Computed values

We ran DFT (PBEsol) on ZrTiO4 (I41/amd) and found that its atomic volume is 12 Å³ per atom.

When La2Zr2O7 pyrochlore is calculated with DFT (PBE), the atomic volume is 15 Å³ per atom. As measured, La2Zr2O7 (Fd-3m) has a volume of 14.26 Å³/atom (diffraction).

We ran PBEsol+D3(BJ) on KBiS2 (R-3m) and found that its atomic volume is 26 Å³ per atom. In experiments on it, the volume is 27.18 Å³/atom (293 K, diffraction).

When chalcopyrite CuGaSe2 is calculated with DFT-LDA, the atomic volume is 21 Å³ per atom. Measurements on it find a volume of 21.76 Å³/atom (293 K, diffraction).

We ran DFT (PBEsol) on K9Te3HF2 (P-3m1) and found that its atomic volume is 29 Å³ per atom.

When scandium aluminum nitride (Sc5AlN6) (C2/m) is calculated with PET-OMAD-S (machine-learned potential), the atomic volume is 11 Å³ per atom.

When titanium bismuth aluminum oxide (Ti2BiAlO6) (R3) is calculated with DFT (PBEsol), the atomic volume is 11 Å³ per atom.

We ran DFT (PBE) on molybdenum gallium sulfide (Mo4GaS8) (F-43m) and found that its atomic volume is 18 Å³ per atom. As measured, it has a volume of 17.77 Å³/atom (diffraction).

When tin hafnium germanide (SnHfGe2) (R3m) is calculated with PET-OMAD-S (machine-learned potential), the atomic volume is 28 Å³ per atom.

We ran DFT (PBE) on intermetallic TiBe (Imma) and found that its atomic volume is 13 Å³ per atom.

We ran SevenNet-l3i5 (machine-learned potential) on HfO2 (Pca21) and found that its atomic volume is 11 Å³ per atom. Experiment gives HfO2 (P21/c) a volume of 11.53 Å³/atom (diffraction).

When Sn3S5Se (Cm) is calculated with PET-OMat-S+D3(BJ) (machine-learned potential), the atomic volume is 23 Å³ per atom.